Computed values

compound & space group & case & method & remark & result & expt. \\
\hline
MoS$_2$Se$_4$Sn$_2$ & P$\bar{3}$m1 & at p = 4.5 GPa & LDA & - & computed E$_{gap}$ 0.00 eV & - \\
zinc-blende mercury(II) selenide & - & (111) in-plane biaxial strain of -1.2% & PBEsol+D3(BJ)-ATM & - & frequency of the lowest Γ-point optical mode (negative values denote imaginary frequencies) 135.3 cm⁻¹ & - \\
Mo$_2$S$_3$Se$_5$W$_2$ & Pm & (001) in-plane biaxial strain of +1.2% & PBE+D3(BJ) & doubtful & electron effective mass 0.64 m0 & - \\
ditantalum pentoxide & Pmmn & (010) in-plane biaxial strain of -1% & PBE & - & electron effective mass 0.43 m0 & - \\
AgInS2 & Ama2 & - & PBE & - & computed E$_{gap}$ 0.00 eV & AgInS2 (chalcopyrite, I-42d): band gap = 1.9 eV \\
Br$_4$CCd$_4$ & I4/mmm & - & LDA & doubtful & density of electronic states g(E) within roughly 0.2 eV on either side of the Fermi level 0.024 states/eV per atom & - \\
Bi$_2$Ge$_3$Te$_6$ & R3m & - & rev-vdW-DF2 & - & density of electronic states g(E) within roughly 0.4 eV on either side of the Fermi level 0.193 states/eV per atom & - \\
lutetium scandium oxide & P3m1 & - & WC & - & formation enthalpy -3.65 eV per atom & - \\
Ge$_3$Hf$_3$N$_8$ & P$\bar{6}$ & - & PBE & - & electron effective mass 0.33 m0 & - \\
rhombohedral tetraaluminium tricarbide & - & (0001) in-plane biaxial strain of +3% & PBE & - & lattice parameter a 3.454 Å; lattice constant c 24.91 Å; density 2.786 g/cm^3; ⟨d$_{NN}$⟩ 1.996 Å; minimum first-shell distance around Al 1.926 Å; distance from Al to its farthest first-shell neighbor 2.148 Å & unstrained Al4C3 (D7_1 type, R-3m): a = 3.33, c = 24.98 Å; unstrained Al4C3 (R-3m): density = 2.99 g/cm³ (theoretical density) \\
Ru$_2$CuAl$_6$ intermetallic & C2/m & sheared by +4.5% between the [010] and [100] axes & TPSS & - & density of electronic states g(E) within roughly 0.2 eV on either side of the Fermi level 0.201 states/eV per atom & - \\
In$_2$Ga$_2$AlP$_5$ (indium gallium aluminum phosphide) & C2 & ordered C2 structure & PET-OMat-S+D3(BJ) (machine-learned potential) & - & longitudinal wave speed c$_L$ in a polycrystal 5.570 km s⁻¹; aggregate shear-wave velocity V$_S$ 3.086 km s⁻¹; Θ$_D$ (elastic) 364.1 K & - \\
Cd$_2$ZrTiO$_6$ (cadmium zirconium titanium oxide) & P4/mmm & - & rSCAN & doubtful & density of electronic states g(E) within roughly 0.2 eV on either side of the Fermi level 0.013 states/eV per atom & - \\
Al$_4$As$_4$BiIn$_2$P & P3m1 & at p = 6 GPa & r2SCAN & - & lattice parameter a 4.019 Å; density 5.162 g/cm^3; ⟨d$_{NN}$⟩ 2.437 Å; minimum first-shell distance around Al 2.308 Å; distance from Al to its farthest first-shell neighbor 2.662 Å; ΔV/V -7.853 % & - \\
AuCu$_3$O$_8$ (gold copper oxide) & Amm2 & - & LDA & doubtful: it relaxed to a cell whose proportions differ from the given one's by over 8% & volume 9.6 Å³ per atom & - \\
HfTiN (hafnium titanium nitride) & Cmmm & +1.2% uniaxial strain parallel to [010] & PBE & - & density of electronic states g(E) within roughly 0.2 eV on either side of the Fermi level 0.474 states/eV per atom; strain energy per atom 2.209 meV atom⁻¹; uniaxial stress (tension positive) 3.957 GPa & - \\
Al$_2$In$_3$NSb$_4$ & R3m & - & PET-OMat-S (machine-learned potential) & without LO-TO splitting & ω$_{max}$(Γ) 474 cm⁻¹ & - \\
MnFeGa$_2$F$_{10}$ (manganese iron gallium fluoride) & C2/m & +3% (001) biaxial strain, out-of-plane dimension fixed & PBE & - & ⟨d$_{NN}$⟩ 1.936 Å; minimum first-shell distance around Fe 1.940 Å; distance from Fe to its farthest first-shell neighbor 1.940 Å & - \\
lonsdaleite (carbon) & P6$_3$/mmc & +2% (0001) biaxial strain, out-of-plane dimension fixed & LCBOP (force field) & - & strain energy per atom 16.94 meV atom⁻¹; half-trace of the in-plane stress tensor (compression negative) 22.96 GPa & - \\
Cs2Au2Br5Cl & Fmm2 & -1.5% biaxial strain in the (001) plane & PBE & - & volume 35.8 Å³ per atom & - \\
ordered Ge$_{0.9375}$Si$_{0.0625}$ & Pm & - & HSEsol & - & computed E$_{gap}$ 0.56 eV & - \\
Hf2TiS6 & P-3m1 & +1.6% biaxial strain in the (0001) plane & GLLB-SC & - & computed E$_{gap}$ 0.90 eV & - \\
CsGaOSe & Pmm2 & - & WC & - & density of electronic states g(E) within roughly 0.2 eV on either side of the Fermi level 0.243 states/eV per atom; average Fermi velocity 3.379 10⁵ m/s & - \\
Li2TaNbO6 & R3 & at 8 GPa & PBE & - & volume 10.3 Å³ per atom & - \\
disodium metasilicate & Cmc2$_1$ & - & HSE06@PBE & - & computed E$_{gap}$ 5.68 eV & - \\
yttrium orthoniobate & Cmmm & - & PBE & without LO-TO splitting & ω$_{max}$(Γ) 763 cm⁻¹ & YNbO4 (M fergusonite (monoclinic), C2/c): highest zone-centre phonon = 832 cm⁻¹ (Raman-active modes only, Raman spectroscopy) \\
GaAlPSb & Pmm2 & - & PET-MAD-S 1.6 (machine-learned potential) & - & formation enthalpy -0.36 eV per atom & - \\
CdZnSSe & P3m1 & +2% biaxial strain in the (0001) plane & PET-OMat-S (machine-learned potential) & without LO-TO splitting & ω$_{max}$(Γ) 258 cm⁻¹ & - \\
L12 MnPt$_3$ & - & - & PBE & - & density of electronic states g(E) within roughly 0.2 eV on either side of the Fermi level 0.809 states/eV per atom; DOS spin polarization near E$_F$ 18.02 %; G$_{Hill}$ 86.29 GPa; Young's modulus E in the Hill approximation 228.5 GPa; elastic stiffness constant C$_{11}$ 288.2 GPa; elastic stiffness constant C$_{12}$ 179.9 GPa & - \\
Fe$_3$CoNi$_2$ intermetallic & P4/mmm & - & MEAM (force field) & - & bulk modulus K 190 GPa & - \\
Li$_3$NbS$_4$ (lithium niobium sulfide) & P$\bar{4}$3m & - & PBEsol & - & bulk modulus K 11 GPa & - \\
hexagonal tungstia & P6/mmm & at p = 5 GPa & PBEsol & - & volume 14.6 Å³ per atom & WO3 (P6/mmm) at ambient pressure: volume = 14.99 Å³/atom (diffraction) \\